DFT results

Task: estimate the r²SCAN result for a Ge_Al-F_O pair in sapphire (Al2O3) (net charge 0 e).
Answer: Bader charge of O (one atom 3.4 Å from the defect's centre) -1.68 e and Bader charge of O (one atom 4.2 Å from the defect's centre) -1.68 e

Task: estimate the r²SCAN result for the θ-CuAl2 (101)[010] symmetric tilt grain boundary with Mo replacing Cu (solute coverage 1.08 atoms/nm²) (remark: a lower structure of the clean boundary exists).
Answer: shortest Mo-Al distance 2.52 Å, shortest Mo-Cu distance 3.00 Å and expansion normal to the boundary, relative to the clean one 0.12 Å

Q: What does ωB97M-V//ωB97X-D3(BJ) give for the gas-phase dissociation 1,3,5-C6H3F3 → C6H2F3 (SMILES Fc1[c]c(F)cc(F)c1) + H (parent molecule: 1,3,5-trifluorobenzene) (remark: not checked against measurements)?
A: The bond dissociation energy at 0 K is 5.11 eV.

Task: estimate the r2SCAN-D4//ωB97X-D3(BJ) result for the bimolecular gas-phase exchange TaI5 + BH3 → TaHI4 + BH2I (remark: not checked against measurements).
Answer: reaction enthalpy at 298 K 17.4 kJ/mol

Task: estimate the HSE result for hydrogen interstitial near the heterointerface of an amorphous HfO2 film on amorphous InGa3Zn2O8 (d = 0.2 Å from interface 1 into a-InGa3Zn2O8, bonding: 1 O (q = +1), 1 Hf + 1 Zn (q = -1)) (remark: one site in one model).
Answer: net spin moment (charge state +1) 0.00 μB, length of the H atom's shortest bond, to O (charge state +1) 0.977 Å and intrinsic atomic orbital (IAO) charge of the H atom (charge state +1) 0.39 e

Task: estimate the HSE06//r2SCAN+rVV10 result for α-cristobalite SiO2(101) with 4.9 single silanols per nm², after replacing 2.5 OH per nm² by F (1.63 nm² cell).
Answer: shift of the vacuum level from the unmodified surface (against the potential deep in the slab) 0.42 eV

Task: estimate the ωB97M-V without VV10//ωB97X-D3(BJ) result for gaseous GaMe2(vinyl) (name: dimethyl(vinyl)gallium) (remark: not checked against measurements).
Answer: mean static electronic polarizability 12.0 Å³

Q: What does r2SCAN on r2SCAN+rVV10 geometries give for a Hf atom (bonded to 4 O, and to 2 O of the surface) of intact adsorbed Hf(OMe)4 on HfO2(-111) (monoclinic, hydroxylated, 2.3 terminal OH nm⁻² + 2.3 bridging OH nm⁻²) (coverage 0.76 × 10¹⁴ cm⁻²) (remark: a bond of the surface opens)?
A: The Bader charge of Hf (ground state) is 2.64 e, the Bader charge of Hf (with the core hole, counting its charge) is 2.78 e and the adsorbate's gain of Bader electrons with the core hole (which overstates the charge transfer) is 0.34.

Task: estimate the harmonic transition-state theory on optB88-vdW//rev-vdW-DF2 result for the surface step Ta(CH3)3Cl2* + AlH3* → Ta(CH3)3Cl* + AlH3Cl* on the aluminum-terminated (110) face of Al3Ta (remark: the same calculation in rev-vdW-DF2 missed its lab check on barriers; a lower path, on which other bonds change too, may exist).
Answer: log10 of the backward rate constant in s⁻¹ (300 °C, per site at unit coverages) -7.1

Task: estimate the transition-state theory on optB88-vdW//r2SCAN+rVV10 result for the reaction RuO4 → RuO3* + O* at a full inhibitor layer of benzotriazole (bound by benzotriazole → C6H5N3*; 1.9 per nm²) on clean Ru(0001) surface (10 Pa gas pressure, 1.57 nm² cell) (remark: not checked against measurements; from a constrained structure, not a true saddle; its electronic state is in doubt; with estimated vibrations).
Answer: log10 of the net rate per site in s⁻¹, ignoring competing reactions (150 °C) 4.3, log10 of the net rate per site in s⁻¹, ignoring competing reactions (250 °C) 4.3 and log10 of the net rate per site in s⁻¹, ignoring competing reactions (350 °C) 4.2

Task: estimate the unimolecular rate theory on PBE0-D3(BJ) result for gaseous RuO2 (10 Pa in a N2 background of 100 Pa) (remark: the same calculation in ωB97M-V missed its lab check on main-group rates; the fastest channel needs a change of spin, so may be far slower; spin-orbit coupling is treated only roughly).
Answer: log10 of an upper bound on the total one-step unimolecular decomposition rate in s⁻¹ (100 °C) -58.2, log10 of an upper bound on the total one-step unimolecular decomposition rate in s⁻¹ (200 °C) -43.9, log10 of an upper bound on the total one-step unimolecular decomposition rate in s⁻¹ (300 °C) -34.6 and log10 of an upper bound on the total one-step unimolecular decomposition rate in s⁻¹ (400 °C) -28.1

Task: estimate the HSE result for LaRhSn (No. 189) (cell and coordinates from the r²SCAN meta-GGA).
Answer: ballistic conductance per area (across the (0001) plane) 0.411 ×10¹⁵ S/m², ballistic conductance per area (across the (10-10) plane) 0.356 ×10¹⁵ S/m², ballistic conductance per area (across the (11-20) plane) 0.358 ×10¹⁵ S/m² and ballistic conductance per area (across the (10-11) plane) 0.388 ×10¹⁵ S/m²

Task: estimate the RPBE result for tetragonal Mo5Si3 (No. 140).
Answer: lattice constant a 9.7244 Å and lattice constant c 4.9428 Å
Experimentally, Mo5Si3 (I4/mcm) has a = 9.648, c = 4.903 Å (tetragonal D8m (W5Si3 type), 300 K, powder XRD refinement).

Task: estimate the LAK result for the hydrogen interstitial in an orthorhombic Hf0.5Zr0.5O2 capacitor with W(001) electrodes (3.0 Å into the electrode, measured from interface 1, 7.5×10¹³/cm²) (remark: one site in one model; only its sign was checked against measurements).
Answer: shift of the electron barrier (positive if the effective work function rises) 0.00 eV

Q: What does r²SCAN give for an O atom (bonded to 3 In and 1 Zn at 1.96 to 2.54 Å) in non-crystalline In–Ga–Zn oxide with [In]:[Ga]:[Zn] = 5:1:6 (defect-free quenched configuration #2) (remark: such values missed their lab check; a learned potential made the glass)?
A: The quadrupole coupling C_Q of ¹⁷O is -2.74 MHz and the field-gradient asymmetry η is 0.84.

Q: What does ωB97X-D3(BJ) give for the gas-phase ligand exchange Nb((CH3)3CN)(N(CH3)2)3 + SiH2Cl2 → Nb((CH3)3CN)(N(CH3)2)2Cl + SiH2ClN(CH3)2?
A: The reaction entropy at 298 K and 1 bar is 15.2 J/(mol K) and the zero-point contribution to the reaction enthalpy is 4.0 kJ/mol.